Simulation summary

Crystal; Space group; Case; Method; Remark; Mean atomic volume [Å^3/atom]; lab value
CaAg2Se2; P-3m1, no. 164; -; PBEsol; -; 22; -
Ba4IrO6; R-3c, no. 167; -; MACE-MPA-0 (machine-learned potential); -; 18; -
MnCdS2; P-4m2, no. 115; -; r2SCAN+rVV10; not the ground state; 21; -
InGaS3; P61, no. 169; -1.5% axial strain in the [0001] direction; HSE06; -; 24; -
Nb11W; Immm, no. 71; -; HISS; -; 18; -
CsPbBr3; Cmcm; +2% uniaxial strain along [100]; HSE06; -; 40; unstrained CsPbBr3 (Pnma): volume = 39.83 Å³/atom (diffraction)
PdNiGe2; P21/m, no. 11; -3.6% axial strain in the [001] direction; PBEsol; -; 14; -
Mo6Al7; R-3m, no. 166; -1% axial strain in the [0001] direction; PBEsol; -; 15; -
Hf4ZrSnN8; Amm2, no. 38; -1.2% axial strain in the [010] direction; r²SCAN; -; 12; -
Co3Ni2Cu2; R3m; -; PET-OMat-S (machine-learned potential); -; 11; -
NpCuPO; P4/nmm, no. 129; -; MACE-MPA-0 (machine-learned potential); -; 15; volume = 14.57 Å³/atom (100 K, diffraction)
RhCoInAl; F-43m, no. 216; -; LDA; -; 14; -
Sc3CdIr4Rh4Al4; P-43m, no. 215; -; SOGGA; -; 15; -
La2CoPtGa4Al8; I4/mmm; -; vdW-DF3-opt1; -; 18; -
strontium orthostannate; P42/ncm, no. 138; +3.6% isotropic strain within the (001) plane; PET-OMAD-S (machine-learned potential); -; 15; -
Zr2PdSi2; Immm, no. 71; +3% axial strain in the [010] direction; PBEsol; -; 17; -